First-principles data

At the DFT-PBEsol level, Y3CuAu2 (P-3m1) shows a polycrystalline longitudinal sound velocity of 3.852 km/s, a shear sound speed (polycrystalline) of 1.951 km/s and a Debye temperature from elastic constants of 233.4 K.
According to DFT-PBEsol, Ag$_{3}$RhSc$_{4}$ (No. 229) has a polycrystalline longitudinal sound velocity of 4.803 km/s, a shear sound speed (polycrystalline) of 2.383 km/s and a Debye temperature from elastic constants of 301.2 K.
According to DFT-PBEsol, ordered Hf$_{0.5}$Zr$_{0.5}$N (No. 123) has a polycrystalline longitudinal sound velocity of 6.834 km/s, a shear sound speed (polycrystalline) of 3.919 km/s and a Debye temperature from elastic constants of 573.0 K.
At the PET-OMAD-S (machine-learned potential) level, rock-salt HNa shows a polycrystalline longitudinal sound velocity of 5.680 km/s, a shear sound speed (polycrystalline) of 3.551 km/s and a Debye temperature from elastic constants of 485.8 K.
According to DFT-PBEsol, ordered Zr$_{0.75}$Ti$_{0.25}$N (No. 221) has a polycrystalline longitudinal sound velocity of 8.431 km/s, a shear sound speed (polycrystalline) of 4.885 km/s and a Debye temperature from elastic constants of 719.5 K.
At the DFT-PBEsol level, wurtzite OZn (-1.5% (0001) biaxial strain) shows a polycrystalline longitudinal sound velocity of 5.962 km/s, a shear sound speed (polycrystalline) of 2.559 km/s and a Debye temperature from elastic constants of 380.2 K. Measurements on unstrained OZn (hexagonal, point group 6mm, P63mc) find a longitudinal speed of sound of 6400 m/s (single crystal, extensional mode). Measurements on unstrained OZn (wurtzite, P63mc) find a transverse speed of sound of 2945 m/s and a Debye temperature of 416 K (calorimetric, low-temperature limit).
According to DFT-PBEsol, F$_{3}$H$_{5}$Mg$_{4}$ (No. 44) has a polycrystalline longitudinal sound velocity of 7.439 km/s, a shear sound speed (polycrystalline) of 4.250 km/s and a Debye temperature from elastic constants of 643.5 K.
According to DFT-PBEsol, AsBiY$_{2}$ (No. 123) has a polycrystalline longitudinal sound velocity of 4.202 km/s, a shear sound speed (polycrystalline) of 2.424 km/s and a Debye temperature from elastic constants of 266.7 K.
At the DFT-PBE level, rock-salt NaF (Fm-3m) shows a polycrystalline longitudinal sound velocity of 5.655 km/s, a shear sound speed (polycrystalline) of 3.343 km/s and a Debye temperature from elastic constants of 469.5 K. Experiment gives it a longitudinal speed of sound of 5.66 km/s (cubic, single crystal, 298 K), a transverse speed of sound of 3.33 km/s (cubic, single crystal, 298 K) and a Debye temperature of 473 K (298 K, from elastic constants).
At the DFT-PBEsol level, cubic AsIn (No. 216) shows a polycrystalline longitudinal sound velocity of 4.025 km/s, a shear sound speed (polycrystalline) of 2.154 km/s and a Debye temperature from elastic constants of 235.1 K. Experimentally, it has a longitudinal speed of sound of 4.2 km/s, a transverse speed of sound of 2.35 km/s and a Debye temperature of 249 K (sphalerite).
According to PET-OMAD-S (machine-learned potential), Ta (No. 229) (at 4 GPa) has a polycrystalline longitudinal sound velocity of 3.623 km/s, a shear sound speed (polycrystalline) of 1.264 km/s and a Debye temperature from elastic constants of 165.5 K. As measured, Ta (Im-3m) at ambient pressure has a longitudinal speed of sound of 4.1 km/s (polycrystal, 293 K), a transverse speed of sound of 2036 m/s (293 K) and a Debye temperature of 240 K (compiled low-temperature limit).
At the DFT-PBEsol level, ordered Hf$_{0.25}$Zr$_{0.75}$N (No. 221) shows a polycrystalline longitudinal sound velocity of 7.375 km/s, a shear sound speed (polycrystalline) of 4.234 km/s and a Debye temperature from elastic constants of 617.0 K.
At the DFT-PBEsol level, InO$_{7}$ScSi$_{2}$ (No. 5) shows a polycrystalline longitudinal sound velocity of 7.766 km/s, a shear sound speed (polycrystalline) of 3.992 km/s and a Debye temperature from elastic constants of 584.7 K.
According to DFT-PBEsol, F$_{5}$H$_{3}$Mg$_{4}$ (No. 44) has a polycrystalline longitudinal sound velocity of 7.284 km/s, a shear sound speed (polycrystalline) of 4.102 km/s and a Debye temperature from elastic constants of 617.5 K.
At the DFT-PBEsol level, GaAlN2 (P3m1) (-1.2% biaxial strain in the (0001) plane) shows a polycrystalline longitudinal sound velocity of 8.660 km/s, a shear sound speed (polycrystalline) of 4.839 km/s and a Debye temperature from elastic constants of 726.8 K.
According to DFT-PBEsol, zinc-blende BP (F-43m) (+0.75% uniaxial strain along [111]) has a polycrystalline longitudinal sound velocity of 11.31 km/s, a shear sound speed (polycrystalline) of 7.375 km/s and a Debye temperature from elastic constants of 1063 K. In experiments on unstrained BP (F-43m), the Debye temperature is 950 K (calorimetric, T→0 limit from published cryogenic heat capacities).
According to DFT-PBEsol, O3-NaRhO2 (R-3m) (+3% biaxial strain in the (11-20) plane) has a polycrystalline longitudinal sound velocity of 5.663 km/s, a shear sound speed (polycrystalline) of 3.219 km/s and a Debye temperature from elastic constants of 475.8 K.
According to DFT-PBEsol, sphalerite SeZn (-2% (001) biaxial strain) has a polycrystalline longitudinal sound velocity of 4.460 km/s, a shear sound speed (polycrystalline) of 2.281 km/s and a Debye temperature from elastic constants of 271.8 K. Experiment gives unstrained SeZn (F-43m) a longitudinal speed of sound of 4.58 km/s, a transverse speed of sound of 2.46 km/s and a Debye temperature of 271 K (calorimetric, low-temperature heat capacity).
According to DFT-PBEsol, Ga$_{3}$NiRu$_{2}$ (No. 164) has a polycrystalline longitudinal sound velocity of 5.723 km/s, a shear sound speed (polycrystalline) of 2.975 km/s and a Debye temperature from elastic constants of 422.7 K.
According to PET-OMAD-S (machine-learned potential), Heusler InLuPd$_{2}$ (No. 225) has a polycrystalline longitudinal sound velocity of 3.693 km/s, a shear sound speed (polycrystalline) of 1.655 km/s and a Debye temperature from elastic constants of 211.5 K.
At the PET-OMAD-S (machine-learned potential) level, blue gold (AuIn$_{2}$) shows a polycrystalline longitudinal sound velocity of 2.946 km/s, a shear sound speed (polycrystalline) of 1.226 km/s and a Debye temperature from elastic constants of 144.6 K. Experimentally, AuIn2 (Fm-3m) has a Debye temperature of 187 K.
According to PET-OMat-S (machine-learned potential), rock-salt SbSn (No. 225) has a polycrystalline longitudinal sound velocity of 3.483 km/s, a shear sound speed (polycrystalline) of 1.932 km/s and a Debye temperature from elastic constants of 207.4 K. As measured, SbSn (rhombohedral, incommensurately modulated superlattice, R-3m) has a Debye temperature of 208 K (calorimetric, specific heat).
At the DFT-PBE level, rock-salt PbSe shows a polycrystalline longitudinal sound velocity of 3.226 km/s, a shear sound speed (polycrystalline) of 1.837 km/s and a Debye temperature from elastic constants of 195.4 K. Measurements on PbSe (Fm-3m) find a longitudinal speed of sound of 3200 m/s, or 3.2 km/s (300 K, ultrasonic pulse-echo), a transverse speed of sound of 1760 m/s (NaCl type) and a Debye temperature of 138 K (200 K, calorimetric).
At the DFT-PBEsol level, rock-salt SrTe shows a polycrystalline longitudinal sound velocity of 3.622 km/s, a shear sound speed (polycrystalline) of 2.101 km/s and a Debye temperature from elastic constants of 209.8 K.